Calculated properties

At the GGA-PBE level, AsFe<sub>2</sub>Li<sub>2</sub>P (P4mm) (ferromagnetic order) shows an atomic volume of 14.0 A^3/atom. According to PBE+D3(BJ), Ga<sub>2</sub>In<sub>2</sub>SSe<sub>3</sub> (P3m1) (ε<sub>biax</sub> = +1.2% in the (0001) plane) has an atomic volume of 26.5 A^3/atom. At the PET-OMat-S (machine-learned potential) level, RuCuAl (F-43m) shows an atomic volume of 16.2 A^3/atom. At the WC level, C15 ScAl2 (Fd-3m) (+3% biaxial strain in the (001) plane) shows an atomic volume of 18.7 A^3/atom. According to LDA, O<sub>6</sub>SnSr<sub>2</sub>Ti (P4/mmm) has an atomic volume of 12.3 A^3/atom. According to PBE+D3(BJ), ordered W<sub>0.75</sub>Mo<sub>0.25</sub>Se<sub>2</sub> (Pmm2) (ε<sub>biax</sub> = +0.75% in the (010) plane) has an atomic volume of 20.0 A^3/atom. At the PET-OMAD-S (machine-learned potential) level, AlN<sub>3</sub>ScY (Imm2) (uniaxial strain ε = +2.4% along [001]) shows an atomic volume of 11.5 A^3/atom. At the PET-MAD-S 1.6 (machine-learned potential) level, PtNiGeSi (Pmn21) shows an atomic volume of 14.3 A^3/atom. At the PET-OMAD-S (machine-learned potential) level, CN<sub>5</sub>Ta<sub>6</sub> (P2/m) (3 GPa) shows an atomic volume of 10.5 A^3/atom. At the MACE-MPA-0 (machine-learned potential) level, cubic O<sub>3</sub>W (uniaxial strain ε = +2.4% along [111]) shows an atomic volume of 14.5 A^3/atom. In the lab, unstrained O3W (P21/c) shows a volume of 13.24 Å³/atom (diffraction). According to MACE-MPA-0 (machine-learned potential), La4Y2O9 (R3) (-1% biaxial strain in the (0001) plane) has an atomic volume of 15.6 A^3/atom. According to GGA-PBE, Hf3NbN4 (P2/m) has an atomic volume of 11.5 A^3/atom. At the GGA-PBE level, BaPt2 (Fd-3m) shows an atomic volume of 21.9 A^3/atom. At the GGA-PBEsol level, AlCdInO<sub>4</sub> (R3m) (ε<sub>biax</sub> = -1.6% in the (11-20) plane) shows an atomic volume of 12.1 A^3/atom. At the PW91+U level, FHLa (F-43m) (12 GPa) shows an atomic volume of 14.3 A^3/atom. According to MACE-MPA-0+D3(BJ) (machine-learned potential), Li<sub>2</sub>O<sub>6</sub>SbTa (R3) has an atomic volume of 11.2 A^3/atom. At the RPBE level, Al<sub>2</sub>NiRu (P4/mmm) (ε<sub>biax</sub> = +1% in the (110) plane) shows an atomic volume of 13.3 A^3/atom. At the PBE+rVV10L level, CdFH (F-43m) shows an atomic volume of 12.8 A^3/atom. According to r²SCAN, GeO<sub>4</sub>Ti (P312) has an atomic volume of 21.1 A^3/atom. According to GGA-PBE, GaInO<sub>3</sub> (R-3) (ε<sub>biax</sub> = -2% in the (0001) plane) has an atomic volume of 11.3 A^3/atom. Measurements on unstrained GaInO3 (P63/mmc) find a volume of 11.42 Å³/atom (diffraction). According to GGA-PBEsol, Mn<sub>2</sub>Nb<sub>2</sub>ScTa (Imm2) (15 GPa) has an atomic volume of 14.8 A^3/atom. According to GGA-PBE, AlTa (R-3m) has an atomic volume of 17.4 A^3/atom. According to GGA-PBE, LiIrGa2 (Fm-3m) has an atomic volume of 14.2 A^3/atom. Experiment gives LiIrGa2 (Fm-3m) a volume of 13.53 Å³/atom (diffraction). According to GGA-PBE, Ga<sub>2</sub>Pt<sub>3</sub>Sn<sub>2</sub> (Cm) has an atomic volume of 19.6 A^3/atom.